1. ordered CuTe₀.₅Se₀.₅(112̄0) in P6̄m2, slab thickness = 8.1 Å: DFT-PBEsol density of states within about 0.2 eV of the Fermi level 0.731 states/eV per atom
2. C₅Si in P3m1, neutral carbon vacancy (site 1 of 5), in-plane biaxial strain of +0.75%, (0001) orientation (pseudocubic {111}), 54-atom simulation cell: DFT-PBEsol largest shift of a host atom 0.182 Å
3. fluorite-type CoSi₂, nickel dopant on a cobalt site, 1 out of 8: DFT (LDA) lattice constant a 5.291 Å, mean distance from the doped site to its 8 nearest neighbours 2.316 Å, change in volume per atom 0.243 %
4. cotunnite PbF₂(010), slab thickness = 7.8 Å: DFT-PBEsol ionization potential 6.53 eV
5. alpha-NaHg, cadmium dopant on a sodium site (14-fold site), with 25% cadmium: DFT-PBE density of states within about 0.4 eV of the Fermi level 0.408 states/eV per atom
6. zincblende CdO(110), slab thickness = 7.3 Å: DFT-PBE surface energy 0.69 J/m2 [expt.: CdO (Fm-3m): mean surface energy = 0.5 J/m² (rough surface enthalpy from heat of dissolution of powder, heat of solution calorimetry)]
7. Cu₃Al(001) in Pmmn, slab thickness = 13.7 Å: DFT-PBEsol work function 4.50 eV
8. Fe4SeS3, sheet: DFT (LDA) (remark: doubtful: the cell and its end members may not have kept one structure) energy of mixing from FeS and FeSe as such sheets -4.234 meV/atom
9. zincblende GaAs(110) in F4̄3m, slab thickness = 8.2 Å: MS2 ionization potential 5.17 eV [expt.: ionisation energy = 5.4 eV (single crystal, (110) face, cleaved surface, photoelectric yield spectra)]
10. perovskite KMgF3 in Pm-3m, Cu substituting for Mg, 12.5% Cu: LDA+U net spin moment of the cell 1 μB, largest spin moment on one atom 0.733 μB
11. IrSbS in Pmn21: HSE06@PBE calculated band gap 1.18 eV
12. CoIr in P4/mmm: PET-OMat-S (machine-learned potential) shear modulus (Hill average) 146.7 GPa, Young's modulus (Hill average) 360.4 GPa, Poisson's ratio (Hill average) 0.229, longitudinal speed of sound in a polycrystal 5.022 km/s, transverse speed of sound in a polycrystal 2.978 km/s, elastic Debye temperature 421.9 K
13. Ta₂O₅ in Cmmm: GLLB-SC calculated smallest direct gap 5.014 eV [expt.: Ta2O5 (Amm2): band gap = 4.0 eV (powder, diffuse reflectance)]
14. Al₃As₂Sb in Imm2, neutral antimony vacancy, supercell of 30 atoms: SCAN net spin moment of the cell 1 μB, largest spin moment on one atom 0.060 μB
15. CaF2 in Fm-3m: HSE06@PBE calculated band gap 9.83 eV [expt.: band gap = 12.0 eV (approximate value)]
16. RuNiSi₄(101) in P4/mmm, slab thickness = 9.6 Å: DFT-PBE work function 4.96 eV